Calculated properties

| Crystal | Space group | Case | Functional | Remark | Result | experiment |
|---|---|---|---|---|---|---|
| trigonal SiSn | P-3m1 | - | GW (G0W0 from r2SCAN) | doubtful | computed band gap 0.83 eV | - |
| tetragonal ScFeC2 | P4/nmm | - | DFT-r2SCAN | doubtful | GH 96.03 GPa; E_Hill 242.9 GPa; single-crystal elastic constant C11 296.0 GPa; single-crystal elastic constant C12 164.0 GPa; single-crystal elastic constant C13 64.77 GPa; single-crystal elastic constant C33 369.2 GPa | - |
| trigonal PbGe14Si | P3m1 | - | DFT-r2SCAN | - | enthalpy of formation 0.07 eV/atom | - |
| tetragonal Ru2Ir9Co | P4/mmm | P = 1.5 GPa | DFT-r2SCAN | - | unit-cell edge length a 3.818 Å; unit cell dimension c 11.44 Å; density ρ 19.84 g/cc; mean NN distance 2.684 Å; distance from cobalt to the closest atom in its first coordination shell 2.684 Å; distance from Co to its farthest first-shell neighbor 2.700 Å | - |
| tetragonal LiCu2InTiSe4 | P-42m | - | DFT-r2SCAN | - | enthalpy of formation -0.76 eV/atom | - |
| Zr2Ta2FeCo | P4212 | - | DFT-r2SCAN | - | mean atomic volume 16.7 A^3/atom | - |
| orthorhombic CoAgInBi | Pmn21 | - | PET-OMat-S (machine-learned potential) | - | compression modulus 65 GPa | - |
| cubic Nb3Au | Pm-3n | - | HSEsol | - | computed band gap 0.00 eV | band gap 0 eV (a metal, no gap) |
| hexagonal Ta2Nb2VN5 | P-6m2 | - | DFT-PBEsol | - | enthalpy of formation -1.34 eV/atom | - |
| MnP-type molybdenum monoarsenide | - | (001) biaxial strain, ε = +1% | CHGNet 0.3.0 (machine-learned potential) | - | total energy per atom referenced to zero strain 0.957 meV/atom; mean in-plane normal stress in the tension-positive convention 0.914 GPa | - |
| orthorhombic IrCuO4 | Cmmm | - | DFT (LDA) | - | DOS within ~0.2 eV of EF 0.831 states/eV per atom; maximum local spin moment 0.000 Bohr magnetons | - |
| hexagonal MnPdP | P-62m | - | DFT-r2SCAN | not the ground state | net magnetic moment μ 1.32 μ_B/atom | - |
| orthorhombic Al4SiO4 | Cmc21 | - | SevenNet-l3i5 (machine-learned potential) | - | enthalpy of formation -2.03 eV/atom | - |
| trigonal InAl5P2As4 | P3m1 | - | DFT-PBEsol | - | computed lowest direct band-gap energy E_dir 1.124 eV | - |
| monoclinic Sc8Si2N2Se3S | C2/m | - | PET-OMAD-S (machine-learned potential) | - | GH 67.00 GPa; E_Hill 164.7 GPa; Poisson's ratio (Voigt–Reuss–Hill average) 0.229; longitudinal sound speed in the polycrystalline material 6.655 km/s; aggregate shear-wave velocity VS 3.945 km/s; elastic Debye temperature θD 504.1 K | - |
| trigonal Ta2TiSiC4 | P3m1 | P3m1 chemical order, 30% hetero-pairs | DFT-r2SCAN | - | density ρ 7.823 g/cc; mean NN distance 1.997 Å; unit-cell edge length a 3.285 Å; unit cell dimension c 22.07 Å | - |
| orthorhombic YAlGeO5 | Pbam | [100]–[001] shear strain: +1.12% | DFT-r2SCAN | - | computed lowest direct band-gap energy E_dir 4.745 eV | - |
| monoclinic GaAsAl4N2P4 | Cm | keeping the InGaAl4N2P4 lattice | SCAN+rVV10 | - | computed lowest direct band-gap energy E_dir 1.031 eV | - |
| tetragonal OsCuC5N6O | I4mm | - | DD-RSH-CAM | - | maximum local spin moment 0.879 Bohr magnetons; optical transition energy (median) 11.56 eV | - |
| GaAsO3 | R3m | - | DFT-r2SCAN | - | enthalpy of formation -1.59 eV/atom | - |
| tetragonal Cu9Ni2Au | P4/mmm | keeping the Pd9Ni2Au lattice | DFT-r2SCAN | - | DOS within ~0.4 eV of EF 0.689 states/eV per atom | - |
| monoclinic MoPt3S8 | C2/m | - | PBEsol+DMFT | not the ground state | maximum long-time d-shell magnetic moment in the paramagnetic phase 1.610 Bohr magnetons; max. d-shell μ_inst 2.265 Bohr magnetons | - |
| KInO2 | R-3m | on the lattice of AgInO2 | DFT-r2SCAN | - | single-crystal elastic constant C11 213.3 GPa; single-crystal elastic constant C12 89.07 GPa; single-crystal elastic constant C13 134.7 GPa; single-crystal elastic constant C33 435.9 GPa; single-crystal elastic constant C44 -90.74 GPa | - |
| cubic tungsten carbide | Fm-3m | keeping the TaC lattice | DFT-r2SCAN | without LO-TO splitting | highest-frequency Γ mode without LO–TO splitting 271 cm⁻¹ | - |
| cubic ScPtCuAl | F-43m | - | MACE-MPA-0 (machine-learned potential) | - | compression modulus 125 GPa | - |
| Cs6BiSbS6 | R3m | - | PET-OMAD-S (machine-learned potential) | - | compression modulus 10 GPa | - |
| tetragonal La2PtAuGa4Al8 | I4/mmm | - | r2SCAN+rVV10 | - | DOS within ~0.4 eV of EF 0.215 states/eV per atom | - |
| tetragonal MnPtCu2 | P4/mmm | - | DFT-PBEsol | - | mean atomic volume 12.9 A^3/atom | - |
| tetragonal dicobalt boride | I4/mcm | uniaxial [110] strain of +1% | PBEsol+SOC | - | DOS within ~0.2 eV of EF 1.085 states/eV per atom; maximum local spin moment 0.924 Bohr magnetons; largest absolute orbital contribution to an atom's magnetic moment 0.037 Bohr magnetons | unstrained Co2B (I4/mcm): ordered moment 0.764 μB (for Co, saturation magnetization) |
| orthorhombic SrCuO2 | Cmmm | - | MACE-MPA-0 (machine-learned potential) | - | enthalpy of formation -1.70 eV/atom | - |
| triclinic CaBaP2Te3Se3 | P1 | - | DFT (LDA) | doubtful: it relaxed to a cell whose proportions differ from the given one's by over 8% | average electron effective mass 0.52 m₀ | - |
| rhombohedral CdFeC2O6 | R-3 | ferromagnetic (0001) sheets with alternating magnetization | DFT-PBEsol | - | mean atomic volume 10.4 A^3/atom | - |